Computed values

Q: What does DFT (r2SCAN) give for Ti4Se5 in I4/m, tetragonal?
A: The calculated E_gap is 0.0 eV.

Task: estimate the PET-OMat-S (machine-learned potential) result for LaFeGe in I4_1md, tetragonal (remark: not the ground state; without LO-TO splitting).
Answer: highest-frequency Γ mode without LO–TO splitting 235 cm⁻¹

Task: estimate the OFR2 result for CaAgO2 in P4/mmm, tetragonal.
Answer: electronic density of states near the Fermi level (within about 0.2 eV) 0.151 states/eV per atom and avg. Fermi velocity vF 8.304 10⁵ m/s

Task: estimate the DFT (r2SCAN) result for InGa2AlP4 in I-4, tetragonal.
Answer: density 3.905 g/cm^3, nearest-neighbor distance averaged over all atoms 2.386 Å, lattice parameter a 5.572 Å, unit-cell parameter c 11.10 Å and average distance from the P site to its 4 nearest neighbors 2.412 Å

Q: What does HSE12s give for MgCd2ZnSO3 in Pm, monoclinic (-0.8% uniaxial strain along [010])?
A: The lowest ω_opt(Γ) (< 0 if imaginary) is 67.74 cm⁻¹.

Q: What does rev-vdW-DF2 give for D03 Cu3Al?
A: The V/N is 12 Å^3/atom.

Task: estimate the DFT (LDA) result for SrCaBr2 in R-3m.
Answer: V/N 34 Å^3/atom

Task: estimate the DFT-PBEsol result for Ni3Ag2Bi in P-6m2, hexagonal (on the lattice of Ni3In2Bi).
Answer: lowest ω_opt(Γ) (< 0 if imaginary) 34.68 cm⁻¹

Task: estimate the DFT-PBEsol result for In4AlGaP4Sb2 in P1.
Answer: V/N 26 Å^3/atom

Task: estimate the hybrid DFT (HSE06) result for ScHfN2 in R-3m, rhombohedral.
Answer: electronic density of states near the Fermi level (within about 0.2 eV) 0.190 states/eV per atom and avg. Fermi velocity vF 9.958 10⁵ m/s

Q: What does DFT (r2SCAN) give for beta-Nb2C in P-31m, trigonal?
A: The e-ph resistivity at 300 K (I ∥ ab) is 42.49 μΩ·cm, the phonon resistivity ρph parallel to c at T = 300 K is 30.32 μΩ·cm, the λep is 0.336 and the electronic MFP λe (T = 300 K) is 5.714 nm.
Experiment gives Nb2C (hcp, P63/mmc) a resistivity of 65 μΩ cm (298 K).

Task: estimate the rVV10 result for Sb6S3Se2Te4 in Cm, monoclinic (at 4.5 GPa) (remark: without LO-TO splitting).
Answer: highest-frequency Γ mode without LO–TO splitting 242 cm⁻¹

Q: What does DFT-PBEsol give for Ir4As4Te3Se in R3, rhombohedral?
A: The bulk modulus B is 161 GPa.

Q: What does AM05 give for Ba2FeWO6 in Fm-3m?
A: The V/N is 13 Å^3/atom.
Experimentally, it has a volume of 13.46 Å³/atom (diffraction).

Q: What does GW (G0W0@HSE06) give for BaSrScNbO6 in Cm, monoclinic?
A: The calculated E_gap is 5.0 eV.

Task: estimate the DFT-PBEsol result for WMoRu2 in Pmmm.
Answer: V/N 14 Å^3/atom

Task: estimate the DFT-PBEsol result for Ga2AlPN2 in Imm2, orthorhombic.
Answer: electronic density of states near the Fermi level (within about 0.2 eV) 0.058 states/eV per atom, G_VRH 72.02 GPa, Hill Young's modulus EH 184.5 GPa, isotropic Poisson ratio (VRH) 0.281, HV (empirical estimate) 10.88 GPa and longitudinal sound velocity vl (polycrystalline) 7.215 km s⁻¹

Task: estimate the MS-B86bl result for Pb4SnSTe4 in R-3m (-1% biaxial strain in the (10-10) plane).
Answer: calculated lowest direct bandgap 0.445 eV

Task: estimate the DFT (r2SCAN) result for Al4NAs2Sb in I-4, tetragonal.
Answer: V/N 20 Å^3/atom

Task: estimate the DFT (r2SCAN) result for Cs2RbTlF4 in P2/m (remark: doubtful).
Answer: directionally averaged hole effective mass (harmonic mean) 1.666 m_e

Q: What does DFT-PBEsol give for AuSn2In in P4/mmm (remark: doubtful)?
A: The avg. Fermi velocity vF is 11.58 10⁵ m/s.

Task: estimate the hybrid DFT (HSE06) result for Ga3AlP3As in Pmm2, orthorhombic.
Answer: lattice parameter a 3.903 Å, unit cell dimension b 3.904 Å, unit-cell parameter c 11.04 Å, density 3.988 g/cm^3 and nearest-neighbor distance averaged over all atoms 2.382 Å

Task: estimate the rigid-ion Morse (force field) result for Ba3NiO4 in R-3c, rhombohedral (remark: without LO-TO splitting).
Answer: highest-frequency Γ mode without LO–TO splitting 634 cm⁻¹

Task: estimate the DFT (r2SCAN) result for Pb3Sn2SeTe4 in I4mm, tetragonal.
Answer: lattice parameter a 4.533 Å, unit-cell parameter c 32.17 Å, density 7.278 g/cm^3 and nearest-neighbor distance averaged over all atoms 3.065 Å

Q: What does DFT (LDA) give for In2BiAs in I-42d, tetragonal?
A: The elastic stiffness constant C44 is 29.23 GPa, the isotropic Poisson ratio (VRH) is 0.304, the longitudinal sound velocity vl (polycrystalline) is 3.400 km s⁻¹, the transverse acoustic velocity vT in polycrystalline form is 1.804 km s⁻¹ and the θD^el is 189.5 K.

Q: What does hybrid DFT (HSE06) give for GaAl4P5 in I-4m2 (on the lattice of GaAl4As5)?
A: The calculated lowest direct bandgap is 2.500 eV.

Q: What does DFT (r2SCAN) give for Sr2Cr3As2O2 in I-4m2, tetragonal (-3% biaxial strain in the (001) plane)?
A: The lattice parameter a is 3.930 Å, the unit-cell parameter c is 19.34 Å, the density is 5.705 g/cm^3, the nearest-neighbor distance averaged over all atoms is 2.351 Å, the d_min(O–first shell) is 1.965 Å and the longest O–neighbour distance in the first coordination sphere is 1.965 Å.

Task: estimate the PET-OMat-S (machine-learned potential) result for BaNiO3 in P6_3mc, hexagonal (-3% uniaxial strain along [11-20]).
Answer: V/N 13 Å^3/atom
In the lab, unstrained BaNiO3 (P63mc) shows a volume of 13.20 Å³/atom (diffraction).

Task: estimate the DFT (r2SCAN) result for CaGeF4 in Amm2.
Answer: calculated lowest direct bandgap 5.055 eV

Task: estimate the DFT (r2SCAN) result for Na2PbHgCl6 in R3, rhombohedral (-1.5% uniaxial strain along [1-100]).
Answer: E(ε) − E(0) 0.380 meV atom⁻¹ and uniaxial normal stress (compression negative) -0.300 GPa

Q: What does hybrid DFT (HSE06) give for TiAg3 in I4/mmm?
A: The electronic density of states near the Fermi level (within about 0.4 eV) is 0.398 states/eV per atom, the spin polarization P close to the Fermi level is 11.26 % and the largest single-site spin moment (m_max) is 0.934 Bohr magnetons.

Task: estimate the SG4 result for Zr6Ag3Al2In in Cmmm, orthorhombic.
Answer: electronic density of states near the Fermi level (within about 0.4 eV) 0.746 states/eV per atom and energy relative to the composition-weighted average of Zr2AgAl and Zr2AgIn in their P4/mmm forms 7.617 meV atom⁻¹